Simulation summary

Within optB86b-vdW, Cu4Ge (space group I4/m, #87) is found to have a volume per atom of 12.4 A^3/atom.
Sc4CuAuAg6 (space group I4mm, #107) was studied in PBEsol, where its volume per atom equals 17.6 A^3/atom.
Within PBEsol, IrNi5Au2 (space group Immm) is found to have a volume per atom of 12.6 A^3/atom.
Within r2SCAN, RbBrF (space group I4/mmm, #139) is found to have a volume per atom of 26.7 A^3/atom.
Within r2SCAN, Rb2LiVS4 (space group Fddd) is found to have a volume per atom of 28.2 A^3/atom. Experiment gives it a volume of 27.53 Å³/atom (diffraction).
Ti3Cu3S8 (space group R-3m, #166) was studied in HISS+SOC, where its volume per atom equals 17.7 A^3/atom.
HfZr2S6 (space group P-31m, #162) was studied in PET-MAD-S 1.6+D3(BJ) (machine-learned potential), where its volume per atom equals 22.6 A^3/atom.
Within BEEF-vdW, La4CoBiSb (space group Amm2) is found to have a volume per atom of 30.9 A^3/atom.
AgBiOSe (space group P4/nmm, #129) was studied in PBEsol, where its volume per atom equals 18.5 A^3/atom.
Within r2SCAN, Ag5Al3 (space group C2/m, #12) is found to have a volume per atom of 16.5 A^3/atom.
Within PBEsol, ZnCd3Se4 (space group Amm2) is found to have a volume per atom of 27.9 A^3/atom.
Within LDA, CoSe2 (space group P-3m1, #164) is found to have a volume per atom of 16.5 A^3/atom. In experiments on CoSe2 (Pa-3), the volume is 16.76 Å³/atom (diffraction).
Within rVV10, NiNb2S6 (space group C2/m, #12) is found to have a volume per atom of 19.5 A^3/atom.
Within SevenNet-0 (machine-learned potential), Sr4HfTiO8 (space group Cmmm) is found to have a volume per atom of 14.7 A^3/atom.
HgZn2S3 (space group R3m, #160) was studied in HSE06, where its volume per atom equals 21.9 A^3/atom.
Within rVV10, V3Te2 (space group I4/mmm, #139) is found to have a volume per atom of 20.0 A^3/atom.
Within r2SCAN, VCoSi (space group Pnma, #62) is found to have a volume per atom of 11.8 A^3/atom. As measured, VCoSi (Pnma) has a volume of 12.23 Å³/atom (293 K, diffraction).
Zn7HgSe2Te4S2 (space group P1, #1) was studied in SevenNet-l3i5+D3(BJ) (machine-learned potential), where its volume per atom equals 25.4 A^3/atom.
CsLiGeF6 (space group C2, #5) was studied in PBEsol, where its volume per atom equals 16.7 A^3/atom.
Within PET-OMat-S (machine-learned potential), TaV2Ru (space group F-43m, #216) is found to have a volume per atom of 14.6 A^3/atom.
TiPd4 (space group I4/m, #87) was studied in PET-MAD-S 1.6 (machine-learned potential), where its volume per atom equals 15.0 A^3/atom.
Within r2SCAN, SrAu2ZnAl (space group F222, #22) is found to have a volume per atom of 21.5 A^3/atom.
Sr4PdAu3 (space group Pmm2, #25) was studied in PBEsol, where its volume per atom equals 28.0 A^3/atom.
Within PBEsol, Y2GaSn2 (space group C2/m, #12) is found to have a volume per atom of 24.7 A^3/atom.